1. cubic Laves phase Co₂Hf: PBE enthalpy of formation -0.34 eV atom⁻¹; vs measured: formation enthalpy = -118.2 kJ/mol (298 K, direct synthesis calorimetry)
2. La2Pt4AlGeSi2 [P21/m], 2 + 2 superlattice: MACE-MPA-0 (machine-learned potential) enthalpy of formation -1.08 eV atom⁻¹
3. AgAuTl2O4 [P-6m2]: r2SCAN (remark: doubtful: it includes the strain energy of another functional's geometry) enthalpy of formation -0.56 eV atom⁻¹
4. GeSi₂ [I4₁/amd]: rSCAN enthalpy of formation 0.02 eV atom⁻¹
5. MnFeB₂ [Pmc2₁]: SevenNet-0 (machine-learned potential) enthalpy of formation -0.44 eV atom⁻¹
6. Ni₂PtRuGe₄ [Pm]: LDA (remark: doubtful: it includes the strain energy of another functional's geometry) enthalpy of formation -0.39 eV atom⁻¹
7. tungsten disulfide (WS₂), atomically thin sheet: MACE-MPA-0 (machine-learned potential) (remark: doubtful: it includes the strain energy of another functional's geometry) enthalpy of formation -0.83 eV atom⁻¹
8. NaLiTaNbO6 [R3], 1 + 1 superlattice: PBEsol (remark: doubtful: it includes the strain energy of another functional's geometry) enthalpy of formation -2.62 eV atom⁻¹